First-principles data

r2SCAN predicts that MgSiSe3 [C2/c] has a volume per atom of 23.7 Å3/atom.
r2SCAN gives trigonal Hg2CdSeTe2 [P3m1] a volume per atom of 33.3 Å3/atom.
r2SCAN+rVV10 predicts that tetragonal Ir-Pt-Ni-Al compound Ir2Pt2Ni3Al7 [P4/mmm] has a volume per atom of 12.9 Å3/atom.
PBEsol gives tetragonal SiGe4C3 [I-42m] a volume per atom of 14.0 Å3/atom.
PET-OMAD-S (machine-learned potential) predicts that cubic ordered Mg0.5Zn0.5Pt3 [Fm-3m] has a volume per atom of 14.8 Å3/atom.
PBEsol gives trigonal Co-Pd compound Co2Pd7 [P-31m] a volume per atom of 13.8 Å3/atom.
PBEsol predicts that orthorhombic Ta-Mn compound Ta5Mn [Cmmm] (under biaxial strain of -3% in the (001) plane) has a volume per atom of 16.0 Å3/atom.
PET-MAD-S 1.6 (machine-learned potential) gives Ag2GeSSe2 [Cmc21] a volume per atom of 24.3 Å3/atom.
r2SCAN gives tetragonal barium lanthanum magnesium sulfide (BaLa2MgS5) [I4/mcm] (uniaxial strain ∥ [110]: +1%) a volume per atom of 25.1 Å3/atom.
PBEsol gives monoclinic cesium hexabromotantalate(V) [C2/m] a volume per atom of 37.2 Å3/atom.
PBEsol predicts that hexagonal hafnium zirconium platinum antimonide (Hf3Zr3PtSb2) [P-62m] has a volume per atom of 21.0 Å3/atom.
PBEsol predicts that In2Sc3GaN6 [Pm] has a volume per atom of 11.4 Å3/atom.
LDA predicts that orthorhombic PdTeSe [Pmn21] has a volume per atom of 22.1 Å3/atom.
r2SCAN predicts that Ta2O5 [C2/m] (-1.5% biaxial strain in the (010) plane) has a volume per atom of 17.2 Å3/atom. In experiments on unstrained Ta2O5 (Pmmm), the volume is 12.73 Å³/atom (diffraction).
HSE06 gives TiVRh [P2/c] (at 20 GPa) a volume per atom of 13.1 Å3/atom.
r2SCAN+D3(BJ) gives monoclinic Zr2I4BrCl [Pm] (at 1.5 gigapascals) a volume per atom of 33.2 Å3/atom.
PBEsol predicts that rhombohedral mercury titanium carbide (HgTi2C) [R-3m] has a volume per atom of 14.4 Å3/atom.
BEEF-vdW gives monoclinic Ni-Cu compound Ni7Cu2 [C2/m] a volume per atom of 11.3 Å3/atom.
r2SCAN predicts that Pb2SnZnS4 [Pm] (at 2 GPa) has a volume per atom of 26.2 Å3/atom.
PBEsol predicts that rhombohedral Pb7S3SeTe3 [R3m] (under biaxial strain of -1.5% in the (10-10) plane) has a volume per atom of 28.6 Å3/atom.
vdW-DF-cx predicts that cubic aluminium nitride [F-43m] (at 12 gigapascals) has a volume per atom of 10.1 Å3/atom. In experiments on AlN (P63mc) at ambient pressure, the volume is 10.43 Å³/atom (diffraction).
BEEF-vdW gives BaPdNiAl5 [Imm2] a volume per atom of 19.3 Å3/atom.
r2SCAN+D3(BJ) gives WCl3Br [C2/m] (at 2 GPa) a volume per atom of 22.6 Å3/atom.
WC predicts that monoclinic BaBiO3 [C2/m] has a volume per atom of 16.8 Å3/atom. As measured, BaBiO3 (C2/m) has a volume of 16.35 Å³/atom (diffraction).
r2SCAN predicts that orthorhombic Ta-V-Fe compound Ta6VFe [Pmmm] has a volume per atom of 16.6 Å3/atom.
r2SCAN gives monoclinic H6InGaN2F6 [Cm] a volume per atom of 9.9 Å3/atom.
PBEsol predicts that tetragonal Sc-Au-Hg compound ScAuHg [P4/mmm] has a volume per atom of 19.2 Å3/atom.
r2SCAN gives monoclinic Rb2K2AuBr2Cl [P2/m] (under biaxial strain of +3.6% in the (001) plane) a volume per atom of 38.9 Å3/atom.
PET-OMat-S (machine-learned potential) predicts that monoclinic Sc6Bi2SbS3 [C2/m] has a volume per atom of 21.9 Å3/atom.
MACE-MPA-0+D3(BJ) (machine-learned potential) predicts that monoclinic C5H3Cl2HgI2N [C2/c] has a volume per atom of 20.4 Å3/atom. As measured, it has a volume of 19.44 Å³/atom (110 K, diffraction).
r2SCAN predicts that monoclinic Zn4SnTe4Se [Cm] has a volume per atom of 29.8 Å3/atom.
PET-MAD-S 1.6 (machine-learned potential) predicts that alpha-NbO2 [I41/a] (at 6 GPa) has a volume per atom of 11.4 Å3/atom. Measurements on NbO2 (I41/a) at ambient pressure find a volume of 11.71 Å³/atom (diffraction).